trigonal SrLa (space group #164) by hybrid DFT (HSE06) => heat of formation 0.07 eV/atom
La2SrSnO6 (space group R-3) by DFT (r2SCAN) => heat of formation -3.06 eV/atom
tetragonal Y2AgCu3 (space group #99) by LAK (remark: doubtful: it includes the strain energy of another functional's geometry) => heat of formation -0.11 eV/atom
orthorhombic Sc2ZnSb (space group #38) by DFT (r2SCAN) => heat of formation -0.71 eV/atom
orthorhombic Ca2CuSi (space group #38) by DFT (r2SCAN) => heat of formation -0.36 eV/atom
hexagonal ScNi2Al (space group #194) by MACE-MPA-0 (machine-learned potential) => heat of formation -0.60 eV/atom
rhombohedral Cu2Ge2STe3 (space group #160) by DFT (PBEsol) => heat of formation -0.04 eV/atom
monoclinic InGaB2N3Sb (space group #8) by DFT (PBEsol) => heat of formation -0.32 eV/atom
monoclinic YVOSe2 (space group #12) by hybrid DFT (HSE06) => heat of formation -2.22 eV/atom
orthorhombic YHfAg4 (space group #65) by optB88-vdW (remark: doubtful: it includes the strain energy of another functional's geometry) => heat of formation -0.19 eV/atom
trigonal Cu2GeSe3 (space group #157) by DFT (LDA) => heat of formation -0.16 eV/atom; vs experimental value: Cu2GeSe3 (Cc): formation enthalpy -170 kJ/mol (at 298 K, by electromotive force measurements)
orthorhombic MgZn3SeS2Te (space group #38) by PET-MAD-S 1.6 (machine-learned potential) => heat of formation -1.00 eV/atom
MoWGe4 (space group Cmmm) by PET-MAD-S 1.6 (machine-learned potential) => heat of formation 0.02 eV/atom
tetragonal BaAu3Ge (space group #107) by r²SCAN+SOC => heat of formation -0.56 eV/atom
monoclinic Sc4S2TeSeH4 (space group #12) by SCAN (remark: doubtful: it includes the strain energy of another functional's geometry) => heat of formation -1.33 eV/atom
monoclinic NaCd2AlSe3S (space group #8) by r²SCAN+D4 (remark: doubtful: it includes the strain energy of another functional's geometry) => heat of formation -1.02 eV/atom